1. orthorhombic InSbS3 (Cmc2_1), under uniaxial strain of +2.4% in the [010] direction: r²SCAN+D3(BJ) average volume per atom 24.2 Å³/atom
2. Se (C2): PBEsol average volume per atom 24.0 Å³/atom [observed: Se (P21/c): volume 28.47 Å³/atom (173 K, diffraction)]
3. trigonal TaVSiC3 (P3m1): PET-OMat-S (machine-learned potential) average volume per atom 12.1 Å³/atom
4. rhombohedral CrSbF6 (R-3): PBEsol (remark: doubtful: two programs disagree under PBEsol) average volume per atom 15.1 Å³/atom
5. orthorhombic MgCdZn2O4 (Pmm2): PET-OMAD-S+D3(BJ) (machine-learned potential) average volume per atom 12.5 Å³/atom
6. rock-salt yttrium(III) nitride (Fm-3m), (001) biaxial strain, ε = +1.5%: PET-OMAD-S (machine-learned potential) average volume per atom 14.6 Å³/atom [observed: unstrained YN (Fm-3m): volume 14.65 Å³/atom (diffraction)]
7. orthorhombic Ca2RhCuGa (Imm2): HISS average volume per atom 21.1 Å³/atom
8. tetragonal Mn4Fe2GeSi (P-4m2), under 8 GPa pressure: r2SCAN (remark: doubtful) average volume per atom 11.2 Å³/atom